Computed values

According to LAK, Ga<sub>2</sub>In<sub>2</sub>P<sub>3</sub>Sb in Amm2 ((010)-plane biaxial strain: +3%, cell clamped out of plane) (remark: doubtful: the gap is so narrow that the bands may be crossed or inverted) has a calculated minimum direct energy gap of 0.093 eV.

According to LDA (VWN), CrN<sub>3</sub>TaW in P3m1 (remark: doubtful: the result may owe much to the strain of another method's geometry) has a magnetic moment of 0.26 μ_B/atom.

According to DFT-LDA, HfS<sub>2</sub>Se<sub>2</sub>Zr in P-3m1 (+3% [1-100] uniaxial strain) has a strain energy per atom of 7.754 meV/atom and a uniaxial tensile stress (negative in compression) of 3.737 GPa.

At the DFT-LDA level, CoSe<sub>4</sub>V in Cmmm (external pressure of 7.5 GPa) shows a maximum distance from Se to its first-shell neighbors of 2.365 Å and a volume change of -5.730 %.

According to GGA-PBEsol, BFeNi in Ima2 ((001) plane strained biaxially by +2.4%) (remark: doubtful) has a strain energy per atom of 11.49 meV/atom.

At the GGA-PBE level, FeMnNi<sub>2</sub>P<sub>2</sub> in Pmn2<sub>1</sub> (-1% [100] uniaxial strain) shows a V/N of 11.1 Å^3/atom.

At the GGA-PBE level, monoclinic FeGe3SSeTe2 in Pm (remark: not the ground state) shows a DOS within ~0.2 eV of E<sub>F</sub> of 0.346 states/eV per atom, a spin polarization around the Fermi energy of -91.50 % and a largest single-site spin moment (m<sub>max</sub>) of 3.155 Bohr magnetons.

According to GGA-PBE, As<sub>3</sub>IZn<sub>2</sub> in C2/c (+0.75% [010] uniaxial strain) has a calculated minimum direct energy gap of 1.175 eV.

According to PET-OMat-S (machine-learned potential), BiCu<sub>6</sub>Ga in P-6m2 ((0001) plane strained biaxially by +1%) has a strain energy per atom of 0.827 meV/atom and an average in-plane stress (tensile positive) of 0.932 GPa.

According to MS2, O<sub>2</sub>Sn in P6<sub>2</sub>22 (external pressure of 4 GPa) has an electron effective mass of 0.38 mₑ. Experimentally, O2Sn (P42/mnm) at ambient pressure has an electron mass of 0.3 m_e (density-of-states).

According to PET-MAD-S 1.6 (machine-learned potential), CsSr2AsI2 in P-6m2 has a B<sub>0</sub> of 21 GPa.

According to r²SCAN, BeZn3S4 in P3m1 (-2% biaxial strain in the (11-20) plane) has a perpendicular strain ε<sub>⊥</sub> along the (11-20) normal of 1.723 %.

According to r²SCAN, BrCs<sub>2</sub>F<sub>6</sub>Te in Fm-3m has a V/N of 24.7 Å^3/atom.

At the GLLB-SC level, BClN<sub>2</sub>Sr<sub>2</sub> in R-3m (at the lattice parameters of Sr<sub>2</sub>BN<sub>2</sub>Br) shows a calculated minimum direct energy gap of 5.521 eV.

According to GGA-PBE, a 2D sheet of BCOSc (at the lattice parameters of InBCO) has a lowest zone-centre optic mode frequency (negative when imaginary) of -124.5 cm^-1.

At the GGA-PBE level, a 2D sheet of P<sub>2</sub>Se<sub>3</sub> (uniaxial strain ε<sub>yy</sub> = -1%, y in-plane and ⊥ shortest lattice vector) shows a VBM depth below vacuum of 5.38 eV.

At the SevenNet-l3i5 (machine-learned potential) level, Ba<sub>2</sub>O<sub>6</sub>SnZr in P4/mmm (at the lattice parameters of Sr<sub>2</sub>ZrSnO<sub>6</sub>) shows a B<sub>0</sub> of 179 GPa.

According to GGA-PBEsol, As<sub>4</sub>Au<sub>4</sub>Co<sub>4</sub>LaY in Pm (+2% [100] uniaxial strain) has a magnetic moment of 0.10 μ_B/atom.

At the MACE-MPA-0 (machine-learned potential) level, β-AlGaO<sub>3</sub> shows a V/N of 10.4 Å^3/atom.

At the PET-OMat-S (machine-learned potential) level, Co<sub>2</sub>CuIn in P3m1 shows a B<sub>0</sub> of 116 GPa.

At the PW91 level, Co<sub>3</sub>Fe<sub>13</sub> in P4/mmm shows a magnetic moment of 2.29 μ_B/atom.

At the PET-OMat-S (machine-learned potential) level, MoN<sub>2</sub>Ti in P-6 (remark: without LO-TO splitting) shows a highest optical phonon frequency at Γ of 667 cm^-1.

According to HSE06@PBE, Al<sub>2</sub>PbS<sub>4</sub> in Cccm has a calculated minimum direct energy gap of 3.518 eV.

At the AM05 level, Ga2AlN3 in Cm shows a calculated VBM–CBM gap of 2.59 eV. In experiments on Ga2AlN3 (alloy, P63mc), the band gap is 4.09 eV (film, photoluminescence peak).

According to GGA-PBEsol, C<sub>2</sub>SiSn in P6<sub>3</sub>mc has an elastic constant C<sub>13</sub> of 64.77 GPa, an elastic constant C<sub>33</sub> of 416.9 GPa and an elastic constant C<sub>44</sub> of 90.46 GPa.

According to GGA-PBE, Li7NbO6 in R3 (-2% biaxial strain in the (0001) plane) has an orientationally averaged effective hole mass (harmonic average) of 1.221 mₑ.

According to PBE+D3(BJ), CaAg in Cmcm has a DOS within ~0.2 eV of E<sub>F</sub> of 0.573 states/eV per atom.

At the r²SCAN level, AlInO<sub>6</sub>Sc<sub>2</sub> in R3 ((0001) plane strained biaxially by +2%) shows a V/N of 11.3 Å^3/atom.

At the MACE-MPA-0 (machine-learned potential) level, GaN (at the lattice parameters of AlN) shows a B<sub>0</sub> of 226 GPa. Measurements on unstrained GaN (wurtzite, P63mc) find a bulk modulus of 210 GPa (300 K, adiabatic, from the measured elastic constants).

According to r²SCAN+D3(BJ), LiAsF4 in C2/m has a lowest zone-centre optic mode frequency (negative when imaginary) of -292.1 cm^-1.

According to rVV10, monoclinic Ge4SSeTe2 in Pm, #6 has an orientationally averaged effective hole mass (harmonic average) of 0.516 mₑ.

At the GGA-PBEsol level, AsNb<sub>3</sub>P<sub>2</sub> in Cm (Cm atomic arrangement with 50% mixed pairs) shows a calculated density of 7.161 g/cc, an average nearest-neighbor distance of 2.532 Å, an a-axis length of 11.88 Å, a b-axis lattice constant of 3.356 Å, a lattice parameter c of 10.08 Å and an interaxial angle β in the conventional cell of 106.4 deg.